Simulation summary

Calculations on BSb [P-6m2, No. 187] with rev-vdW-DF2 yield a cell volume per atom of 23.0 Å3/atom.
Calculations on SnSi4Ge5 [R3m] (-3% biaxial strain in the (0001) plane) with MACE-MPA-0 (machine-learned potential) yield a cell volume per atom of 22.2 Å3/atom.
With GGA-PBEsol, we obtain for BaPbTi2O6 [Fm-3m, No. 225] (at 8 GPa) a cell volume per atom of 11.8 Å3/atom.
Calculations on hawleyite (CdS) (-1.5% biaxial strain in the (001) plane) with PET-OMat-S (machine-learned potential) yield a cell volume per atom of 25.9 Å3/atom. Experimentally, unstrained CdS (F-43m) has a volume of 24.81 Å³/atom (diffraction).
Calculations on PbSnSeTe [R3m, No. 160] with GGA-PBE yield a cell volume per atom of 31.8 Å3/atom.
Calculations on MgAl2HfO6 [P4/mmm] with LAK yield a cell volume per atom of 9.5 Å3/atom.
With revPBE, we obtain for α-Ti [P6_3/mmc, No. 194] a cell volume per atom of 17.8 Å3/atom. When it is measured, the volume is 17.66 Å³/atom (diffraction).
Calculations on zinc-blende SiGe (-2.25% biaxial strain in the (001) plane) with PET-OMAD-S (machine-learned potential) yield a cell volume per atom of 20.7 Å3/atom.
With GGA-PBEsol, we obtain for PtNi3Ge2Si2 [Pm, No. 6] (+3% uniaxial strain along [001]) a cell volume per atom of 13.4 Å3/atom.
Calculations on SrMnPb2 [I4/mmm, No. 139] with PET-OMat-S (machine-learned potential) (remark: not the ground state) yield a cell volume per atom of 30.9 Å3/atom.
Calculations on HfVSe4 [Cmmm, No. 65] with MACE-MPA-0 (machine-learned potential) yield a cell volume per atom of 23.9 Å3/atom.
Calculations on MgZnSe2 [P3m1, No. 156] (-0.8% biaxial strain in the (0001) plane) with PET-OMAD-S+D3(BJ) (machine-learned potential) yield a cell volume per atom of 23.2 Å3/atom.
With BLYP, we obtain for PdTe2 [P-3m1] (at 6 GPa) a cell volume per atom of 25.1 Å3/atom. In experiments on PdTe2 (P-3m1) at ambient pressure, the volume is 23.90 Å³/atom (113 K, diffraction).
With optB88-vdW, we obtain for AlTaSe4 [P-6m2, No. 187] a cell volume per atom of 22.5 Å3/atom.
Calculations on AuBiS2 [P3m1, No. 156] with PET-OMAD-S (machine-learned potential) yield a cell volume per atom of 26.2 Å3/atom.
Calculations on cubic Laves phase Au2Pb (-0.8% biaxial strain in the (001) plane) with EAM (force field) yield a cell volume per atom of 21.0 Å3/atom. Experiment gives unstrained Au2Pb (Fd-3m) a volume of 20.75 Å³/atom (diffraction).
Calculations on Ga2SeS [R3m, No. 160] with r²SCAN+D3(BJ) yield a cell volume per atom of 23.0 Å3/atom.
With PET-OMat-S (machine-learned potential), we obtain for Co2In [P6_3/mmc, No. 194] (at 16 GPa) a cell volume per atom of 12.8 Å3/atom.
With DFT-LDA, we obtain for InGaSe2 [I4cm] a cell volume per atom of 24.3 Å3/atom.
Calculations on IrCoNiSi6 [I4mm] (+3% biaxial strain in the (001) plane) with PET-MAD-S 1.6 (machine-learned potential) yield a cell volume per atom of 13.9 Å3/atom.
With r²SCAN, we obtain for MgLaLuO4 [I4mm] (at 3 GPa) a cell volume per atom of 12.3 Å3/atom.
Calculations on LiCrO2 [C2/m, No. 12] with GGA-PBE yield a cell volume per atom of 8.8 Å3/atom. Measurements on LiCrO2 (R-3m) find a volume of 8.76 Å³/atom (diffraction).
Calculations on Mg2SiO4 [P-3m1, No. 164] with MACE-MPA-0 (machine-learned potential) yield a cell volume per atom of 10.9 Å3/atom. When Mg2SiO4 (Pnma) is measured, the volume is 10.34 Å³/atom (diffraction).
Calculations on ZrHf7Si8 [Pmmm, No. 47] (at 4 GPa) with r²SCAN yield a cell volume per atom of 16.9 Å3/atom.